Simulation summary

NbTa₃Se₈ (C2/m) by GGA-PBEsol => volume per atom 21 Å³ per atom
SrCaOsH₆ (F-43m) by r²SCAN => volume per atom 11 Å³ per atom
alpha-CsSnI₃ by PET-MAD-S 1.6 (machine-learned potential) => volume per atom 48 Å³ per atom; vs observed: CsSnI3 (Pnma): volume 43.59 Å³/atom (300 K, diffraction)
Al₄Sb₃Bi (Pmm2) by r²SCAN => volume per atom 30 Å³ per atom